MnCoLi6N4 (No. 23), +1.5% biaxial strain in the (001) plane by PET-OMat-S (machine-learned potential) → mean atomic volume 9.3 Å3/atom
Cu2Mg (No. 227) by DFT (PBE) → E_f -0.15 eV atom⁻¹ [measured: formation enthalpy = -33.9 kJ/mol, or -0.117 eV/atom (Cu2Mg type (C15), 298 K)]
cubic GeTe (Fm-3m), -3% biaxial strain in the (001) plane by MACE-MPA-0 (machine-learned potential) → mean atomic volume 25.5 Å3/atom [measured: unstrained GeTe (Fm-3m): volume = 26.81 Å³/atom (diffraction)]
hcp Sc by DFT (PBE) → DOS within ~0.2 eV of E_F 2.020 states/eV per atom, average Fermi velocity 2.298 10⁵ m/s
Ga2NP (No. 26) by PET-MAD-S 1.6 (machine-learned potential) → elastic Debye temperature θ_D 496.1 K
ordered CdS0.5Se0.5 (No. 156) by DFT (PBEsol) → a-axis length 4.205 angstrom, c lattice constant 13.72 angstrom, crystal density 5.308 g/cc, mean nearest-neighbour distance 2.557 angstrom, minimum first-shell coordination distance d_min of S 2.520 angstrom, maximum distance from S to its first-shell neighbors 2.544 angstrom
ordered HgS0.5Se0.5 (No. 160) by DFT (PBEsol) (remark: doubtful) → mean atomic volume 27.2 Å3/atom
ordered In0.75Ga0.25N (No. 6), +1.2% shear strain between [010] and [100] by CHGNet 0.3.0 (machine-learned potential) → ΔE vs. the undeformed cell 0.206 meV per atom, stress in shear 0.355 GPa
TiSiO4 (No. 5), +0.5% biaxial strain in the (001) plane by rigid-ion Morse (force field) → ΔE vs. the undeformed cell 0.599 meV per atom, half-trace of the in-plane stress tensor (compression negative) 0.968 GPa
InTlZnO4 (No. 160) by PW91 → E_f -1.29 eV atom⁻¹
ZrTiH4 (C2/m), -3% biaxial strain in the (001) plane by RPBE → total DOS at the Fermi energy 0.307 states/eV per atom
Cr2InAgO8 (No. 82), +0.8% biaxial strain in the (001) plane by DFT (PBE) (remark: doubtful) → computed direct band gap 0.633 eV
PdSb2S6 (C2/m) by DFT-LDA → E_f -0.30 eV atom⁻¹
Pb3Sn2CGe4 (No. 44) by r2SCAN meta-GGA → mean atomic volume 27.7 Å3/atom
InCdGaO4 (No. 160), at 7.5 GPa by DFT-LDA → m_e* 0.19 m0
CoFe4 (No. 139) by vdW-DF-C09 → DOS within ~0.2 eV of E_F 0.722 states/eV per atom, spin polarization near the Fermi level 24.85 %, largest local spin magnetic moment μ_spin 2.545 Bohr magnetons
wurtzite MgTe (No. 186), +0.5% biaxial strain in the (0001) plane by DFT (PBE) (remark: without LO-TO splitting) → ω_max(Γ) 251 cm^-1
δ-TiH2, +2.4% uniaxial strain along [111], other dimensions held by r2SCAN meta-GGA → computed energy band gap 0.00 eV [measured: unstrained TiH2 (Fm-3m): band gap = 0 eV (metallic, no gap)]
Ni6FeMn (No. 225) by DFT (PBEsol) → a-axis length 7.013 angstrom, crystal density 8.914 g/cc, mean nearest-neighbour distance 2.480 angstrom
MoNiBa2Se6 (No. 225) by WC (remark: doubtful) → net spin moment 0.14 μ_B/atom
Cs2Mg3N2Se (P6/mmm) by HSE06@PBE → computed energy band gap 0.90 eV
PbHfSr2O6 (No. 225), at 3 GPa by r2SCAN meta-GGA → a-axis length 8.279 angstrom, crystal density 7.688 g/cc, mean nearest-neighbour distance 2.217 angstrom, minimum first-shell coordination distance d_min of O 2.029 angstrom, maximum distance from O to its first-shell neighbors 2.111 angstrom, volume strain ε_V -1.839 %
MgCdCuO3 (P3m1) by MACE-MPA-0 (machine-learned potential) → compression modulus 100 GPa
AgLiClBr (No. 123) by DFT (PBE) → directionally averaged hole effective mass (harmonic mean) 0.569 m0, polycrystalline shear modulus in the Voigt-Reuss-Hill approximation 11.01 GPa, Young's modulus (Voigt–Reuss–Hill average) 29.90 GPa, C11 48.60 GPa, C12 25.39 GPa